[DFT-PBEsol] anti-K2NiF4-type Ca₄Sb₂O, under biaxial strain of -3% in the (001) plane, other dimensions fixed (remark: without LO-TO splitting): highest zone-center phonon = 421 cm-1
[DFT-PBEsol] monoclinic MnPd (C2/m, #12), pressurized to 3 GPa: density of states within about 0.4 eV of the Fermi level = 0.756 states/eV per atom, largest spin moment on one atom = 3.486 μB [measured: MnPd (CuAuI type, P4/mmm) at ambient pressure: ordered moment = 4.4 μB (for Mn, 298 K, neutron diffraction)]
[DFT-PBE] HfTiSi2 (Pmmm): volume = 16 Å³/atom
[PET-OMat-S (machine-learned potential)] hexagonal CaTiCo₁₀ (P6/mmm, #191): volume = 13 Å³/atom
[DFT-PBE] orthorhombic CrVO₄, -1.5% [001] uniaxial strain, lateral dimensions fixed (remark: doubtful): hole mass (harmonic mean over directions) = 1.865 m_e
[DFT (LDA)] Y2Se3 (R-3m), on the lattice of La2Se3: elastic constant C11 = 51.27 GPa, elastic constant C12 = 5.99 GPa, elastic constant C13 = -4.04 GPa, elastic constant C33 = -0.83 GPa, elastic constant C44 = 3.25 GPa
[DFT (LDA)] rutile TiO₂ (P4₂/mnm, #136), pressurized to 12 GPa: volume = 10 Å³/atom [measured: TiO2 (P42/mnm) at ambient pressure: volume = 10.41 Å³/atom (diffraction)]
[DFT (LDA)] rhombohedral In₃AlO₆ (R3, #146), ε_biax = +0.8% in the (0001) plane: hole mass (harmonic mean over directions) = 2.849 m_e
[DFT-PBEsol] trigonal Al₃PAs₂ (P3m1, #156): electron effective mass = 0.32 m_e
[AM05] Pb2LaNbO6 (C2/m) (remark: doubtful): hole mass (harmonic mean over directions) = 0.831 m_e
[DFT-r2SCAN] rhombohedral NaYbS₂ (R3̄m, #166), +2% strain applied along the [0001] axis: lattice constant a = 3.880 Å, lattice constant c = 20.16 Å, density = 4.930 g/cm³, mean distance to the nearest neighbour = 2.750 Å, shortest distance from Na to its first shell of neighbours = 2.913 Å, longest distance from Na to its first shell of neighbours = 2.913 Å [measured: unstrained NaYbS2 (R-3m): a = 3.901, c = 19.736 Å (diffraction)]
[DFT (LDA)] cubic MnS₂ (Pa3̄, #205): formation energy = -0.7 eV/atom [measured: MnS2 (hauserite, Pa-3): formation enthalpy = -223.8 kJ/mol (298.15 K)]